## Mn2Ga5 (P4/mbm)
r²SCAN results
density: 7.32 g/cm3
formation energy ΔEcp relative to the most competing phases: 18 meV atom⁻¹
E_coh: 3.10 eV per atom
D(EF): 0.35 per eV per atom

## K2HfCl6 (P4/mnc)
GGA-PBE results
mean atomic volume: 30.5 Å³ per atom

## CuHgInI6 (Cc)
r²SCAN+rVV10 results
magnetic moment per atom: 0.00 Bohr magnetons per atom

## AgCl3Co (#156)
r²SCAN+rVV10 results
remark: the magnetic order is undecided
largest local moment: 2.56 μB
magnetization: 0.33 T
min(E_non-FM) − EFM: 0.0 meV per magnetic atom

## LaNiO4Sr (#107)
r²SCAN results
mean atomic volume: 12.9 Å³ per atom

## stannous chloride (#31)
r²SCAN+rVV10 results
formation energy from the elements: -1.18 eV per atom
measured: SnCl2 (Pnma): formation enthalpy -325.1 kJ/mol, or -1.123 eV/atom (298 K, tabulated standard enthalpy of formation)

## BiGdRh (#62)
r²SCAN results
density: 11.39 g/cm3
formation energy ΔEcp relative to the most competing phases: 15 meV atom⁻¹
E_coh: 4.70 eV per atom
D(EF): 0.55 per eV per atom

## BrILi2 (#166)
r²SCAN+rVV10 results
density: 3.91 g/cm3
formation energy ΔEcp relative to the most competing phases: 20 meV atom⁻¹
E_coh: 3.07 eV per atom

## AgSbF9 (P1)
r²SCAN+rVV10 results
magnetic moment per atom: 0.00 Bohr magnetons per atom

## Cu2LiSi (#225)
r²SCAN results
density: 5.81 g/cm3
E_coh: 3.72 eV per atom
D(EF): 0.22 per eV per atom

## CuF4K (#140)
DD-r²SCANH with spin-orbit coupling results
calculated E_gap: 7.63 eV

## lithium orthozirconate (#63), element: Li
r²SCAN results
binding energy of the most easily removed Li atom: 4.65 eV
deintercalation potential of the least strongly bound Li atom: 4.65 V
effective volume of the most weakly bound Li atom: -2.0 Å^3
change in total magnetic moment of the cell on removing one Li atom: 1 μB